CuSiO in No. 21 by DFT-r2SCAN → formation energy -1.45 eV per atom
Zr6Si in No. 12 by DFT-r2SCAN → formation energy -0.30 eV per atom
KBa2RuNb2O9 in P2/m by DFT-r2SCAN → formation energy -2.70 eV per atom
BaTi3Ga5 in No. 25 by DFT-r2SCAN → formation energy -0.48 eV per atom
ThZr5Ni2 in No. 38 by DFT-PBEsol → formation energy -0.22 eV per atom
SrFeAsO in No. 11 by DFT-r2SCAN → formation energy -1.45 eV per atom
ZnAlPO in No. 1 by r²SCAN+rVV10 → formation energy -1.51 eV per atom
lithium aluminium chloride (LiAlCl4) in No. 14 by r²SCAN0 → formation energy -1.95 eV per atom
elemental bismuth (Bi) in No. 140 by DFT-PBEsol → formation energy 0.04 eV per atom
NiAu2ZrO4 in No. 6 by r²SCAN+U → formation energy -1.74 eV per atom
PrCd3 in No. 225 by DFT-PBEsol → formation energy -0.34 eV per atom [experimental value: formation enthalpy = -0.4021 eV/atom (298 K, solution calorimetry in liquid Sn)]
NbFeC2 in No. 166 by DFT-r2SCAN → formation energy 0.09 eV per atom
LaCu7O12 in Im-3 by DFT-HSE06 → formation energy -0.74 eV per atom
MoTe in No. 176 by r²SCAN+rVV10 → formation energy -0.25 eV per atom
AsTeO4Br in P-1 by r²SCAN+rVV10 → formation energy -1.00 eV per atom
YVI5 in Cmcm by r²SCAN+U+rVV10 → formation energy -1.14 eV per atom
Mg3Rh2Sb4 in No. 9 by r²SCAN+rVV10 → formation energy -0.38 eV per atom
Ru3O4 in No. 12 by DFT-r2SCAN → formation energy -0.70 eV per atom
Sr2GaCrPO3 in No. 129 by DFT-r2SCAN → formation energy -2.11 eV per atom
CrCoNiCuH4 in No. 119 by DFT-r2SCAN → formation energy 0.09 eV per atom
CuAgC in No. 147 by DFT-r2SCAN → formation energy 0.05 eV per atom
NiSi3 in No. 166 by DFT-r2SCAN → formation energy -0.20 eV per atom
PdGaF7 in C2 by r²SCAN+rVV10 → formation energy -2.07 eV per atom
Ti15CrC13 in R3m by DFT-PBEsol → formation energy -0.83 eV per atom